Simulation summary

| Crystal | Symmetry | System | Method | Remark | Volume [Å³ per atom] | expt. |
|---|---|---|---|---|---|---|
| alpha-V2O5 | - | pressure: 1 GPa | DFT (LDA) | doubtful: it relaxed to a cell whose proportions differ from the given one's by over 8% | 11.5 | V2O5 (Pmmn) at ambient pressure: volume 12.91 Å³/atom (diffraction) |
| TiMoSi4 | No. 38 | biaxially strained by +1.2% in the (100) plane | SevenNet-l3i5 (machine-learned potential) | - | 14.4 | - |
| ordered Ba0.5Ca0.5Zr0.5Ti0.5O3 | No. 216 | - | rigid-ion Morse (force field) | - | 13.2 | - |
| IrPt3Si4 | No. 6 | biaxially strained by -0.75% in the (001) plane | MACE-MPA-0 (machine-learned potential) | - | 14.9 | - |